Computed values

DFT-r2SCAN gives Al1 Mo2 Rh1 (P4/mmm) (with the lattice vectors of Mo<sub>2</sub>RhCo) a second-order elastic constant C<sub>13</sub> of 278.4 GPa, a second-order elastic constant C<sub>33</sub> of 362.5 GPa, a second-order elastic constant C<sub>44</sub> of 204.5 GPa, a polycrystalline Poisson's ratio ν (Hill average) of 0.333, a longitudinal sound velocity v<sub>l</sub> (polycrystalline) of 7.023 km/s and a polycrystalline shear wave velocity of 3.512 km/s.

DFT-HSE06 gives Ba2 S2 Se2 Sn1 (P2<sub>1</sub>/m) a cell volume per atom of 32.1 Å3/atom.

DFT-r2SCAN gives Li1 S2 Tl1 Zn1 (I-4m2) a Debye temperature from elastic wave velocities of 197.3 K.

DFT-HSE06 gives Mn2Fe2CoNi3 (Fmmm) (remark: doubtful: it includes the strain energy of another functional's geometry) an E<sub>form</sub> of 0.12 eV/atom.

BLYP gives Ca1 Co1 P2 Rh1 (I-4m2) (biaxially strained by +1.5% in the (100) plane) a magnetization M of 0.13 μB/atom.

DFT-HSE06 gives ordered Cd<sub>0.5</sub>Hg<sub>0.5</sub>S<sub>0.25</sub>Te<sub>0.75</sub> (P3m1) a cell volume per atom of 32.9 Å3/atom.

LAK gives Ga1 In4 N6 Y1 (P3) a conduction-band effective mass of 0.16 mₑ.

DFT-PBEsol predicts that ordered Ta<sub>0.5</sub>Nb<sub>0.5</sub>As<sub>0.5</sub>P<sub>0.5</sub> (Cm) has an E<sub>form</sub> of -0.86 eV/atom.

DFT-PBEsol predicts that Fe2 Ni5 W1 (I4/mmm) has an electronic density of states near the Fermi level (within about 0.2 eV) of 0.918 states/eV per atom, a spin polarization near the Fermi level of -67.43 %, a Hill shear modulus of 107.9 GPa, a Young's modulus (Voigt–Reuss–Hill average) of 281.3 GPa, a second-order elastic constant C<sub>11</sub> of 405.0 GPa and a second-order elastic constant C<sub>12</sub> of 117.5 GPa.

PET-OMAD-S (machine-learned potential) predicts that ordered Ta<sub>1.5</sub>Nb<sub>0.5</sub>Mo (I4/mmm) (I4/mmm ordered phase, 67% dissimilar pairs) has an E<sub>form</sub> of -0.11 eV/atom.

DFT-PBEsol predicts that ordered V<sub>2</sub>In<sub>0.5</sub>Al<sub>0.5</sub>C (P-6m2) (at 3 gigapascals) has a computed bandgap energy of 0.00 eV.

DFT-PBEsol predicts that ordered PtNiGe<sub>0.5</sub>Si<sub>0.5</sub> (P4mm) has an E<sub>form</sub> of -0.56 eV/atom.

DFT-PBEsol gives ZrGe2 (P6222) a cell volume per atom of 17.7 Å3/atom. Experimentally, ZrGe2 (Cmcm) has a volume of 17.78 Å³/atom (diffraction).

LAK gives Nb3C2N (Immm) an electronic density of states near the Fermi level (within about 0.2 eV) of 0.357 states/eV per atom.

PET-MAD-S 1.6 (machine-learned potential) gives Hg6 S2 Se3 Te1 (Pm) an E<sub>form</sub> of -0.23 eV/atom.

DFT-r2SCAN predicts that perovskite LaNiO<sub>3</sub> (R-3c) has a cell volume per atom of 11.1 Å3/atom. In the lab, it shows a volume of 11.25 Å³/atom (diffraction).

DFT-PBEsol gives Ge1 Mg2 O4 (C2/m) a computed bandgap energy of 2.93 eV. In the lab, Ge1 Mg2 O4 (spinel, Fd-3m) shows an optical gap of 5.1 eV (film, spectroscopic ellipsometry).

HISS predicts that Ir1 Ni2 Pt1 Sc2 (C2/c) (+3.38% [001]/[010] shear strain) has a computed bandgap energy of 0.00 eV.

PBEsol+DMFT predicts that Co8Fe4AlSi3 (Pm-3m) has a highest long-lived on-site d-electron moment in the paramagnetic (PM) phase of 2.508 Bohr magnetons and a largest instantaneous d-electron local moment of 2.721 Bohr magnetons.

vdW-DF-C09 predicts that Pb7 Se3 Te4 (R-3m) (R-3m ordered phase, 29% dissimilar pairs) (remark: doubtful: it includes the strain energy of another functional's geometry) has a total-energy difference E − E(ordered R3m) of -0.029 meV/atom.

DFT-r2SCAN gives In1 Ti3 (Cmcm) a crystal density of 5.967 g cm⁻³, an average nearest-neighbour interatomic distance of 2.928 Å, a lattice constant a of 5.899 Å, a b lattice parameter of 10.22 Å, a lattice parameter c of 4.771 Å and an average distance from the In site to its 12 nearest neighbors of 2.944 Å.

DFT-r2SCAN gives C1 Lu3 Tl1 (Pm-3m) an E<sub>form</sub> of -0.67 eV/atom.

DFT-r2SCAN predicts that O1 Si1 Sr3 (Pnma) (+4.5% [010]/[001] shear strain) has an average nearest-neighbour interatomic distance of 2.676 Å, a shortest bond length from Sr to its first coordination sphere of 2.546 Å and a maximum first-shell Sr–neighbour separation r<sub>max</sub> of 2.585 Å.

MS-B86bl predicts that Sc2Au2Cd3 (R-3m) (-2.4% biaxial strain in the (0001) plane) has a computed bandgap energy of 0.00 eV.